Calculated properties

With DFT (PBE), we obtain for the strontium tin zirconium oxide SrSnZr2O6 (P4/mmm) a calculated E_g (direct) of 2.846 eV.
With PET-MAD-S 1.6 (machine-learned potential), we obtain for AgAlB4C4 (P2/m) a Hill-averaged shear modulus G_H of 76.45 GPa and a Young's modulus E in the Hill approximation of 196.3 GPa.
With DFT (PBE), we obtain for Al4SbAs3 (P-43m) an incompressibility of 62 GPa.
Calculations on the hafnium titanium nitride HfTiN2 (P4/mmm) with DFT (PBE) yield a cell parameter a of 3.133 Å, a c-axis lattice parameter of 4.416 Å, a ρ_calc of 9.745 g/cm3, an average nearest-neighbor distance of 2.208 Å, a minimum first-shell distance around Ti of 2.208 Å and a d_max from Ti to its first coordination shell of 2.215 Å.
Calculations on intermetallic PdNi (P-3m1) with PET-OMat-S (machine-learned potential) yield an enthalpy of formation of 0.08 eV atom⁻¹.
With optB88-vdW, we obtain for the yttrium oxide Y2O3 (C2/m) (pressure: 2 GPa) (remark: doubtful: it includes the strain energy of another functional's geometry) an enthalpy difference with respect to the R-3c structure of -10.96 meV per atom.
With DFT (PBEsol), we obtain for the magnesium zinc oxide Mg5ZnO6 (P31m) (under biaxial strain of +1% in the (10-10) plane) a cell volume per atom of 12.0 A^3/atom.
Calculations on BiSb3Te6 (R3m) with revPBE+D3(BJ) (remark: doubtful: the gap is so narrow that the bands may be crossed or inverted) yield a calculated E_g (direct) of 0.022 eV. Experiment gives BiSb3Te6 (alloy, R-3m) a band gap of 0.17 eV (FTIR absorption edge).
With rigid-ion Morse (force field), we obtain for TiSiO4 (Cmmm) a min. optical phonon freq. at Γ (imag. as negative) of 38.53 cm^-1.
Calculations on the magnesium cadmium sulfide MgCdS2 (P3m1) with DFT (PBE) yield a min. optical phonon freq. at Γ (imag. as negative) of 64.57 cm^-1, an average electronic part of the relative permittivity of 4.896 and a polarization-averaged long-wavelength refractive index of 2.213.
With DFT (PBE), we obtain for a sheet of SnSe2 a VBM depth below vacuum of 6.04 eV.
With DFT (PBE), we obtain for SnSi3Ge4 (Amm2) (pressure: 4 GPa) a d_max from Ge to its first coordination shell of 2.566 Å and a volume strain ε_V of -5.356 %.
Calculations on Ti3VO6 (Cmmm) with PBE+U yield a cell parameter a of 7.213 Å, a length of lattice vector b of 10.08 Å and a c-axis lattice parameter of 3.095 Å.
With r2SCAN meta-GGA, we obtain for Mn2PI (P-6m2) (remark: not the ground state) a magnetization M of 2.13 Bohr magnetons per atom.
With PET-OMat-S+D3(BJ) (machine-learned potential), we obtain for the lithium tantalum arsenide Li7TaAs4 (C2/c) a cell volume per atom of 17.4 A^3/atom.
With r2SCAN meta-GGA, we obtain for Mg2GaVP4 (I-4) a cell volume per atom of 22.0 A^3/atom.
With PBE+D4, we obtain for InAl3Sb2As2 (Amm2) an enthalpy of formation of -0.19 eV atom⁻¹.
Calculations on the tantalum vanadium nitride TaVN2 (P-6m2) (under biaxial strain of +2% in the (0001) plane) with r2SCAN meta-GGA yield a N(E) within ~0.2 eV of E_F of 0.077 states/eV per atom, an energy relative to the unstrained structure of 18.59 meV per atom and a half-trace of the in-plane stress tensor (compression negative) of 14.82 GPa.
With SevenNet-0 (machine-learned potential), we obtain for Hf6TaNbC8 (C2/m) (-1.5% biaxial strain in the (001) plane) an energy relative to the unstrained structure of 7.770 meV per atom and a half-trace of the in-plane stress tensor (compression negative) of -6.898 GPa.
With r2SCAN meta-GGA, we obtain for CuRuRhNiAl4 (Pmm2) (+1.5% shear strain between [100] and [010]) a calculated band gap of 0.00 eV.
With DFT (PBE), we obtain for Sr2RhO2S2 (Imm2) a magnetization M of 0.11 Bohr magnetons per atom.
With DFT (PBE), we obtain for the indium aluminum nitride In2AlN3 (P3m1) (under biaxial strain of +2% in the (0001) plane) an average electron effective mass of 0.07 m_e.
Calculations on the cadmium zinc oxide CdZnO2 (P4/mmm) with rev-vdW-DF2 yield an enthalpy of formation of -1.08 eV atom⁻¹.
With r2SCAN meta-GGA, we obtain for Li4Co3OF8 (Cm) (under biaxial strain of +1% in the (100) plane) a cell volume per atom of 9.5 A^3/atom.
Calculations on SiGe (P-3m1) (uniaxial strain ∥ [0001]: -1.5%) with DFT (PBEsol) (remark: without LO-TO splitting) yield a top zone-centre optical mode of 486 cm^-1. Experimentally, Si0.5Ge0.5 (diamond-type random alloy, Fd-3m) has a highest zone-centre phonon of 490 cm⁻¹ (film, 300 K, Raman scattering).
With DFT-LDA, we obtain for the zinc gallium silicide Zn2GaSi (Fm-3m) (pressure: 12 GPa) (remark: doubtful: the k-mesh, or the interpolation on it, may be too coarse) a N(E) within ~0.2 eV of E_F of 0.406 states/eV per atom and a mean Fermi velocity ⟨v_F⟩ of 11.24 10⁵ m/s.
Calculations on In5AlP2Sb4 (P3m1) with DFT (PBE) yield an enthalpy of formation of -0.12 eV atom⁻¹.
With PBE+D3(BJ), we obtain for CaLuNH2 (P-6m2) (remark: doubtful) an enthalpy of formation of -0.42 eV atom⁻¹.
Calculations on the indium gallium nitride InGaN2 (P3m1) (ε_biax = +1.5% in the (10-10) plane, all other strains zero) with PET-MAD-S 1.6 (machine-learned potential) yield a min. optical phonon freq. at Γ (imag. as negative) of 111.9 cm^-1.
With r2SCAN+rVV10, we obtain for the europium gallium oxide Eu3GaO (Pm-3m) (uniaxial strain ∥ [111]: +3%) a highest spin magnetic moment among all atomic sites of 6.537 μ_B.
With BLYP+D4, we obtain for SiO2 (P1) a cell volume per atom of 17.1 A^3/atom. Experimentally, SiO2 (P1) has a volume of 14.74 Å³/atom (diffraction).
Calculations on Heusler MnCo2Sb with DFT (PBE) (remark: doubtful) yield a N(E) within ~0.2 eV of E_F of 0.310 states/eV per atom and a spin polarization P close to the Fermi level of 46.50 %.